Computed values

HfZrTi2O8 (Pmm2) | HSEsol | calculated band gap E_g: 3.76 eV
indium monosulfide (P-6m2), in the InSe lattice | HSE06@PBE | calculated band gap E_g: 1.03 eV [lab value: unstrained InS (β, orthorhombic, Pnnm): band gap = 2.07 eV (indirect)]
Na3Li2Cl5 (C2/m) | PBE0@PBE | calculated band gap E_g: 7.36 eV
cubic tungsten trioxide, (110)-plane biaxial strain: +0.8% | GW (G0W0 from PBE) | calculated band gap E_g: 1.09 eV [lab value: unstrained WO3 (P21/c): band gap = 2.6 eV]
akimotoite (magnesium metasilicate) (R-3) | HSE06 | calculated band gap E_g: 8.45 eV [lab value: MgSiO3 (enstatite, Pbca): band gap = 8.8 eV (300 K, normal-incidence specular reflectance)]
CGeSi4 (Imm2), +3% [100] uniaxial strain, lateral dimensions fixed | PBEsol | calculated band gap E_g: 0.00 eV
ordered Ga2Se0.5Te2.5 (Cm) | rev-vdW-DF2 | calculated band gap E_g: 0.00 eV
chromium(III) chloride, sheet, in-plane strain: +1%, biaxial | HSE06 | calculated band gap E_g: 4.08 eV
rubidium cadmium scandium nitride RbCdScN2 (P-4m2), in the RbMgScN2 lattice | B3LYP | calculated band gap E_g: 1.82 eV
Co2NiAg2CuAl6 (Pmm2) | r²SCAN | calculated band gap E_g: 0.00 eV
magnesium titanium tin oxide Mg4TiSnO8 (F-43m), +4.5% shear, axes [110] and [001] | HSE06 | calculated band gap E_g: 4.60 eV
ordered Ge2.5Si0.5N4 (R-3m), (10-10)-plane biaxial strain: -1% | HSE06@PBE | calculated band gap E_g: 3.42 eV
In5GaSbAs5 (Cm) | PBEsol | calculated band gap E_g: 0.00 eV
elpasolite CLLC, P = 3 GPa | HSE06@PBE (remark: doubtful: the result may have an error that comes from the set-up or the analysis) | calculated band gap E_g: 8.45 eV
wurtzite aluminum antimonide (P6_3mc), input geometry: Cmc2_1, No. 36 | WC | calculated band gap E_g: 0.94 eV [lab value: AlSb (F-43m): band gap = 1.6 eV]
ordered Sn0.625Ge0.375O (Cm) | HSE06@PBE | calculated band gap E_g: 2.22 eV